- orthorhombic PtGe$_2$ (space group Pnnm), +3.6% strain applied along the [001] axis: DFT (PBEsol) volume 17.7 Å³ per atom [measured: unstrained PtGe2 (Pnnm): volume = 17.39 Å³/atom (diffraction)]
- orthorhombic NiCuGa (space group Amm2): PET-OMat-S (machine-learned potential) volume 14.4 Å³ per atom